* Rb2Ba(O2)2 (space group I-42d): r2SCAN meta-GGA enthalpy of formation -1.51 eV/atom
* KScSe₂ (space group R-3m, No. 166): r2SCAN+rVV10 enthalpy of formation -1.89 eV/atom
* PbFCl-type strontium fluorobromide: HSEsol enthalpy of formation -3.29 eV/atom
* Co₂MnFe₂SnO₈ (space group C2/m, No. 12): r2SCAN+U enthalpy of formation -1.66 eV/atom
* FeCo₂Ir₅ (space group C2/m, No. 12): r2SCAN meta-GGA enthalpy of formation -0.02 eV/atom
* Pt₃AgZn₄ (space group I4/mmm, No. 139): r2SCAN meta-GGA enthalpy of formation -0.49 eV/atom
* LiCu₂FeO₄ (space group C2/c, No. 15): r2SCAN meta-GGA enthalpy of formation -1.27 eV/atom
* EuAlO(BO₃) (space group P-6, No. 174): r2SCAN meta-GGA enthalpy of formation -3.04 eV/atom
* lithium yttrium iodide (space group R-3, No. 148): r2SCAN+rVV10 enthalpy of formation -1.46 eV/atom
* manganese aluminate (space group Imma, No. 74): r2SCAN+U+rVV10 enthalpy of formation -2.90 eV/atom; vs experiment: MnAl2O4 (Fd-3m): formation enthalpy -3.11 eV/atom (298 K, thermochemical tables)
* Hg₂B₂O₅ (space group P-1, No. 2): r2SCAN meta-GGA enthalpy of formation -1.59 eV/atom
* Li₃CuS₂ (space group Ibam, No. 72): r2SCAN meta-GGA enthalpy of formation -1.18 eV/atom